First-principles data

TiNi₂Zn in P4/mmm, no. 123 | r2SCAN meta-GGA | elastic stiffness coefficient c13: 141.5 GPa | elastic stiffness coefficient c33: 213.7 GPa | elastic stiffness coefficient c44: 77.37 GPa | ν_H: 0.349 | longitudinal wave velocity of the polycrystalline aggregate: 5.628 km s⁻¹ | v_t (polycrystal): 2.707 km s⁻¹
PtPdZnGa in P4mm | PET-OMAD-S (machine-learned potential) | elastic stiffness coefficient c44: 61.84 GPa | ν_H: 0.367 | longitudinal wave velocity of the polycrystalline aggregate: 4.223 km s⁻¹ | v_t (polycrystal): 1.933 km s⁻¹ | Debye temperature Θ_D from the average sound velocity: 268.5 K
C₇H₄F₂Se in P2₁/m, no. 11 | r2SCAN+D4 | volume per atom: 14 Å³ per atom
Sr₃Bi₂ in R3̄, no. 148 | LAK (remark: doubtful: it includes the strain energy of another functional's geometry) | ΔH_f: -0.9 eV atom⁻¹
MgCu₂SiS₄ in Pmn2₁, no. 31, -1% (001) biaxial strain | r2SCAN meta-GGA | volume per atom: 18 Å³ per atom [lab value: unstrained MgCu2SiS4 (Pmn21): volume 18.83 Å³/atom (293 K, diffraction)]
RuPt in Pmma, no. 51 | BEEF-vdW | ΔH_f: 0.1 eV atom⁻¹
Sc3GaAl4N8 in Cm, +1% biaxial strain in the (010) plane | GW (G0W0@r2SCAN) | theoretical band gap E_g: 4.4 eV
Pb₃Sn₃S₂Se₄ in P3̄m1, no. 164 | OFR2 | volume per atom: 27 Å³ per atom